DFT results

PET-OMAD-S (machine-learned potential) gives Heusler YPd2Pb in Fm-3m a formation energy of -0.71 eV per atom. revPBE predicts that TiTaCu2 in Pmmm has a formation energy of 0.04 eV per atom. PET-OMat-S (machine-learned potential) gives AlVC2 in R-3m a formation energy of -0.02 eV per atom. SevenNet-0 (machine-learned potential) predicts that CdZnO2 in I41/amd has a formation energy of -1.16 eV per atom. PET-OMat-S+D3(BJ) (machine-learned potential) gives rhombohedral Sr2PI in R-3m a formation energy of -1.59 eV per atom. r2SCAN meta-GGA predicts that tetragonal intermetallic TiWRhCu in P4mm has a formation energy of -0.16 eV per atom. DFT (PBEsol) predicts that tetragonal intermetallic ScAu4 in I4/m has a formation energy of -0.59 eV per atom. Measurements on it find a formation enthalpy of -286.5 kJ/mol (high-temperature direct synthesis calorimetry). DFT-LDA predicts that Heusler HfPd2Al in Fm-3m has a formation energy of -0.84 eV per atom. r2SCAN meta-GGA gives tetragonal scandium aluminum nitride ScAl2N3 in I-4m2 (remark: doubtful: it includes the strain energy of another functional's geometry) a formation energy of -1.64 eV per atom. optB88-vdW predicts that monoclinic ordered Ta0.5Nb0.5Mo in P2/m has a formation energy of -0.10 eV per atom. DFT-LDA gives TlInS2-II (remark: doubtful: it includes the strain energy of another functional's geometry) a formation energy of -0.61 eV per atom. DFT (PBEsol) predicts that tetragonal ordered Ge0.5Si0.5C in P-4m2 has a formation energy of 0.05 eV per atom. MACE-MPA-0 (machine-learned potential) gives cubic CsO4Cl a formation energy of -0.84 eV per atom. In experiments on CsO4Cl (H0_2, Pnma), the formation enthalpy is -434.4 kJ/mol (298.15 K). DFT (PBEsol) gives D022-TiGa3 in I4/mmm a formation energy of -0.44 eV per atom. DFT (PBEsol) predicts that cubic In4SbN3 in P-43m has a formation energy of 0.28 eV per atom. DFT (PBEsol) predicts that L12 TiPd3 has a formation energy of -0.68 eV per atom. As measured, TiPd3 (P63/mmc) has a formation enthalpy of -260 kJ/mol. DFT (PBEsol) predicts that tetragonal zirconium vanadium carbide ZrVC2 in P4/mmm has a formation energy of -0.51 eV per atom. PET-OMAD-S (machine-learned potential) predicts that tetragonal ordered In0.5Ga0.5N in I-42d has a formation energy of -0.29 eV per atom. DFT (PBEsol) gives rhombohedral scandium yttrium nitride ScYN2 in R3m a formation energy of -1.61 eV per atom. r2SCAN meta-GGA gives tetragonal intermetallic Ta2RhAl5 in P4/mmm a formation energy of -0.30 eV per atom. PBEsol+SOC gives hexagonal intermetallic RuCu in P-6m2 a formation energy of 0.34 eV per atom. DFT (PBE) gives tetragonal TiSiC2 in P-4m2 a formation energy of -0.07 eV per atom. r2SCAN+SOC gives tetragonal intermetallic TiWRuIr in P4mm a formation energy of -0.22 eV per atom. PET-OMAD-S (machine-learned potential) gives pyrite-type RuS2 in Pa-3 a formation energy of -0.71 eV per atom. When it is measured, the formation enthalpy is -47 kcal/mol (298 K).